Computed values

Calculations on As1 Cu1 Si1 Te1 (space group No. 160) with HSE06+D3 yield a magnetic moment of 0.00 Bohr magnetons per atom.
Calculations on Ge1 La1 Pt1 Si1 (space group No. 63) with r2SCAN yield a magnetic moment of 0.00 Bohr magnetons per atom.
Calculations on hexagonal Laves phase MgCo₂ with r2SCAN yield a magnetic moment of 1.07 Bohr magnetons per atom.
With r2SCAN, we obtain for Na2 O4 Pt1 Zn1 (space group No. 13) a magnetic moment of 0.00 Bohr magnetons per atom.
With r2SCAN, we obtain for Cr3Si-type Nb₃Pt a magnetic moment of 0.00 Bohr magnetons per atom.
With r2SCAN, we obtain for Mg23 Sr6 (space group No. 225) a magnetic moment of 0.00 Bohr magnetons per atom.
With HSE06, we obtain for Cu2 Se2 Sn1 Te2 Zn1 (space group No. 5) a magnetic moment of 0.00 Bohr magnetons per atom.
Calculations on γ-Ni with PBEsol yield a magnetic moment of 0.63 Bohr magnetons per atom. Experimentally, it has a saturation moment per atom of 0.606 μB (fcc, 0 K).
With r²SCAN+U, we obtain for Ge1 Sc4 Te4 (space group No. 12) a magnetic moment of 0.00 Bohr magnetons per atom.
With r2SCAN, we obtain for B1 Ir3 Sc1 (space group No. 221) a magnetic moment of 0.00 Bohr magnetons per atom.
Calculations on O5 S1 Sr2 (space group No. 12) with r²SCAN0 yield a magnetic moment of 0.00 Bohr magnetons per atom.
With r2SCAN, we obtain for CsYZnTe3 (space group Cmcm) a magnetic moment of 0.00 Bohr magnetons per atom.
Calculations on Ga3 Lu1 (space group No. 221) with r2SCAN yield a magnetic moment of 0.00 Bohr magnetons per atom.
With r2SCAN, we obtain for Be3Si9B36C (space group R3m) a magnetic moment of 0.00 Bohr magnetons per atom.
With r2SCAN, we obtain for spinel CdIn₂O₄ a magnetic moment of 0.00 Bohr magnetons per atom.
With r2SCAN, we obtain for Ba3 Bi1 Ir1 O9 Ru1 (space group No. 9) a magnetic moment of 0.00 Bohr magnetons per atom.
Calculations on La2CdGe3 (space group Pnma) with r2SCAN yield a magnetic moment of 0.00 Bohr magnetons per atom.
Calculations on B2 Nb3 (space group No. 164) with r²SCAN+rVV10 yield a magnetic moment of 0.00 Bohr magnetons per atom.
With vdW-DF3-opt2, we obtain for Ga1 Ge1 S1 (space group No. 166) a magnetic moment of 0.00 Bohr magnetons per atom.
Calculations on O8 Sn1 Sr6 (space group No. 225) with r2SCAN yield a magnetic moment of 0.00 Bohr magnetons per atom.
Calculations on Cd3 Ge1 K2 P4 (space group No. 8) with HSE06 yield a magnetic moment of 0.00 Bohr magnetons per atom.
Calculations on Ge3 Mo5 (space group No. 140) with PBEsol yield a magnetic moment of 0.00 Bohr magnetons per atom.
With r²SCAN+U, we obtain for La3CuO6 (space group P2/m) a magnetic moment of 0.00 Bohr magnetons per atom.
Calculations on Fe3 Y1 (space group No. 166) with r2SCAN yield a magnetic moment of 1.62 Bohr magnetons per atom. Measurements on Fe3 Y1 (R-3m) find a saturation moment per atom of 1.31 μB.
With HSE06+D3, we obtain for As2 Hg1 K4 (space group No. 166) a magnetic moment of 0.00 Bohr magnetons per atom.
Calculations on Ba1 O3 Te1 (space group No. 11) with r²SCAN+rVV10 yield a magnetic moment of 0.00 Bohr magnetons per atom.
Calculations on In5 Se7 Tl1 (space group No. 11) with r²SCAN+rVV10 yield a magnetic moment of 0.00 Bohr magnetons per atom.
With rev-vdW-DF2, we obtain for Sr2Ga2S5 (space group P-3m1) a magnetic moment of 0.00 Bohr magnetons per atom.
With r2SCAN, we obtain for Ca1 Cu4 Mg8 (space group No. 139) a magnetic moment of 0.00 Bohr magnetons per atom.
Calculations on Cl1 Ge2 La3 (space group No. 71) with r2SCAN yield a magnetic moment of 0.00 Bohr magnetons per atom.
Calculations on TlInTe (space group P21/c) with r²SCAN+rVV10 yield a magnetic moment of 0.00 Bohr magnetons per atom.
Calculations on Tc8Co (space group I4/mmm) with r2SCAN yield a magnetic moment of 0.00 Bohr magnetons per atom.